How well do first-principles methods describe L12 CrPt3?

Lattice constant a: calculated: LAK 3.956 Å; DFT-LDA 3.833 Å; PBE0 3.91 Å; B3LYP 3.977 Å; vdW-DF3-opt2 3.889 Å; GGA-PBE 3.914 Å; GGA-PBEsol 3.86 Å; rev-vdW-DF2 3.893 Å; HSE 3.907 Å; HSEsol 3.872 Å; PBE+D3 3.873 Å; optB86b-vdW 3.891 Å; r²SCAN 3.896 Å; OFR2 3.873 Å | expt.: 3.873 Å (diffraction)
Net moment: calculated: GGA-PBE 0.67 μB/atom; r²SCAN 0.752 μB/atom; HSE 0.659 μB/atom; revPBE+D3 0.667 μB/atom; SCAN+rVV10 0.756 μB/atom; BEEF-vdW 0.692 μB/atom; revPBE 0.677 μB/atom; HSE12s 0.664 μB/atom; RPBE 0.68 μB/atom; LDA+SOC 0.649 μB/atom; optB88-vdW+SOC 0.661 μB/atom; vdW-DF-cx 0.672 μB/atom; DFT-LDA 0.647 μB/atom; GGA-PBEsol 0.662 μB/atom | expt.: 0.63 μB/atom (from the magnetisation, on an annealed alloy)
Volume: calculated: optB88-vdW 15.05 Å³/atom; SCAN 14.41 Å³/atom; PBE0 14.94 Å³/atom; r2SCAN+D4 14.7 Å³/atom; rSCAN 14.84 Å³/atom; GGA-PBEsol 14.38 Å³/atom; AM05 14.27 Å³/atom; r²SCAN 14.79 Å³/atom; r2SCANh 14.78 Å³/atom; GGA-PBE 14.99 Å³/atom; r2SCAN+rVV10 14.61 Å³/atom; HSE 14.79 Å³/atom; PET-OMATPES (a learned potential that was trained on r2SCAN), at its own relaxed structure and not DFT's 14.79 Å³/atom; DFT-LDA 14.08 Å³/atom | expt.: 14.52 Å³/atom (diffraction)